Calculated properties

We ran LDA on aluminum antimonide (AlSb) (#216) and found that its volume is 28.4 Å³ per atom. As measured, it has a volume of 28.86 Å³/atom (diffraction).
When vacancy-ordered double perovskite rubidium hexabromopalladate is calculated with WC, the volume is 30.7 Å³ per atom. As measured, it has a volume of 27.94 Å³/atom (diffraction).
We ran Tersoff (force field) on diamond cubic Si (Fd-3m) and found that its volume is 20.0 Å³ per atom. Measurements on it find a volume of 20.02 Å³/atom (298 K, diffraction).
When BaAlSiH (#156) (-2.4% uniaxial strain parallel to [0001]) is calculated with PET-MAD-S 1.6 (machine-learned potential), the volume is 20.8 Å³ per atom.
We ran PET-OMAD-S (machine-learned potential) on half-Heusler titanium cobalt antimonide (ε<sub>biax</sub> = -1.2% in the (001) plane) and found that its volume is 16.2 Å³ per atom.
We ran r2SCAN on W<sub>2</sub>CSi (#187) and found that its volume is 12.5 Å³ per atom.
When α-magnesium antimonide is calculated with r2SCAN, the volume is 26.2 Å³ per atom. As measured, it has a volume of 26.18 Å³/atom (diffraction).
We ran r2SCAN on intermetallic SnCu<sub>2</sub> (#139) and found that its volume is 15.5 Å³ per atom.
When LiIrGa2 (Fm-3m) (at 3 GPa) is calculated with PET-OMAD-S (machine-learned potential), the volume is 13.3 Å³ per atom. When LiIrGa2 (Fm-3m) at ambient pressure is measured, the volume is 13.53 Å³/atom (diffraction).
We ran LDA on Pt (Fm-3m) (-1.2% biaxial strain in the (001) plane) and found that its volume is 14.7 Å³ per atom. In the lab, unstrained Pt (Fm-3m) shows a volume of 15.08 Å³/atom (diffraction).
When löllingite-type ruthenium diarsenide is calculated with PBEsol, the volume is 16.6 Å³ per atom. As measured, it has a volume of 16.61 Å³/atom (diffraction).
We ran r2SCAN on hexagonal La2O2S (P-3m1) and found that its volume is 19.8 Å³ per atom. In the lab, it shows a volume of 19.70 Å³/atom (diffraction).
When ordered Nb<sub>0.5</sub>Ta<sub>0.5</sub>Al (#139) is calculated with PBE, the volume is 16.8 Å³ per atom.
When PTO (PbTiO<sub>3</sub>) (#99) (ε<sub>biax</sub> = +1% in the (001) plane) is calculated with optB88-vdW, the volume is 12.9 Å³ per atom. Measurements on unstrained PbTiO3 (P4mm) find a volume of 12.62 Å³/atom (298 K, diffraction).
When rock-salt strontium sulfide (#225) is calculated with LDA, the volume is 26.0 Å³ per atom. In the lab, it shows a volume of 27.27 Å³/atom (diffraction).
We ran PBE+D3(BJ) on cubic strontium chloride (ε<sub>biax</sub> = +0.5% in the (110) plane) and found that its volume is 28.7 Å³ per atom. Measurements on unstrained SrCl2 (Fm-3m) find a volume of 28.30 Å³/atom (diffraction).
We ran PBEsol on ω-titanium and found that its volume is 16.4 Å³ per atom. Experiment gives Ti (P63/mmc) a volume of 17.66 Å³/atom (diffraction).
We ran PET-MAD-S 1.6 (machine-learned potential) on AuGa2 (Fm-3m) and found that its volume is 18.8 Å³ per atom. When AuGa2 (Fm-3m) is measured, the volume is 18.57 Å³/atom (diffraction).
We ran PET-MAD-S 1.6 (machine-learned potential) on hexagonal potassium antimonide and found that its volume is 43.2 Å³ per atom. As measured, it has a volume of 42.02 Å³/atom (diffraction).
When B11 ZrAg (+1.2% uniaxial strain parallel to [110]) is calculated with rVV10, the volume is 20.7 Å³ per atom. Experiment gives unstrained ZrAg (P4/nmm) a volume of 19.85 Å³/atom (diffraction).
We ran r2SCAN on intermetallic TaWMo<sub>2</sub> (#35) and found that its volume is 16.2 Å³ per atom.
We ran vdW-DF on cubic BaF2 (Fm-3m) (-2.4% uniaxial strain along [001]) and found that its volume is 20.2 Å³ per atom. In experiments on unstrained BaF2 (Fm-3m), the volume is 19.86 Å³/atom (diffraction).
We ran PBEsol on cubic sodium selenoantimonate (ε<sub>biax</sub> = +0.5% in the (001) plane) and found that its volume is 25.5 Å³ per atom. In experiments on unstrained Na3SbSe4 (I-43m), the volume is 26.38 Å³/atom (diffraction).
We ran PBEsol on tetragonal BaFe2As2 (I4/mmm) (remark: doubtful: a missing or small moment may come from starting with too little spin, or none) and found that its volume is 18.9 Å³ per atom. Experiment gives BaFe2As2 (I4/mmm) a volume of 20.43 Å³/atom (293 K, diffraction).